DFT results

Ag3O2(CO3)2 in P2_1/c; r²SCAN; bulk elastic modulus: 44 GPa
TaCoRuIr in Pmmm; r²SCAN; bulk elastic modulus: 270 GPa
Zr7Rh3 in P6_3mc; r²SCAN; bulk elastic modulus: 113 GPa
Ba2Ta15O32 in R-3; r²SCAN; bulk elastic modulus: 146 GPa
CuGaTe2 in R3m; r2SCAN+rVV10; bulk elastic modulus: 55 GPa; vs observed: CuGaTe2 (chalcopyrite, I-42d): bulk modulus = 44 GPa
Nb3Al3C in Fd-3m; r²SCAN; bulk elastic modulus: 188 GPa
Ba5Sb2O2 in P4/mmm; r2SCAN+rVV10; bulk elastic modulus: 42 GPa
matlockite-type SrBrF in P4/nmm; r²SCAN; bulk elastic modulus: 42 GPa; vs observed: bulk modulus = 51 GPa
Mg2InIrO6 in R3; r²SCAN; bulk elastic modulus: 170 GPa
BaNi2Al in Pmmn; r²SCAN; bulk elastic modulus: 56 GPa
Hf6CuGa2 in P-62m; r²SCAN; bulk elastic modulus: 128 GPa
AlCrRhO6 in P42nm; r²SCAN; bulk elastic modulus: 239 GPa
Y2PdAuGa4 in Amm2; r²SCAN; bulk elastic modulus: 105 GPa
CaAcAl3O7 in P21; r²SCAN; bulk elastic modulus: 116 GPa
CaNiPd2Ga4 in R-3m; r²SCAN; bulk elastic modulus: 88 GPa
Sc2MgIr4Ga in P4/mmm; r²SCAN; bulk elastic modulus: 189 GPa